First-principles data

compound, symmetry, method, volume [Å³ per atom], lab value
Cu₂VO₅, Cmcm, DFT (r2SCAN), 11.8, -
Hf3P4, P63mc, r2SCAN+rVV10, 19.0, -
K₂Na₆Bi₂O₄Te₃, P1̄, r2SCAN+rVV10, 25.4, -
La₂FeVO₆, P1̄, r2SCAN+U, 12.2, -
B20 chromium monogermanide, -, DFT (PBEsol), 13.0, -
CuSi₃, C2/m, DFT (r2SCAN), 17.6, -
iron telluride, P6₃/mmc, r2SCAN+rVV10, 20.5, volume = 17.67 Å³/atom (diffraction)
TaVO₅, P4/n, DFT (r2SCAN), 13.0, TaVO5 (Pnma): volume = 16.19 Å³/atom (diffraction)
AlGe, Cmcm, DFT (r2SCAN), 19.8, -
Li₅BO₄, Pmmn, DFT (r2SCAN), 7.9, -
H2Si2O3, P321, DFT (r2SCAN), 15.3, H2Si2O3 (R-3): volume = 13.20 Å³/atom (diffraction)
Ti₂RuO₇, P2₁/c, r2SCAN+rVV10, 10.4, -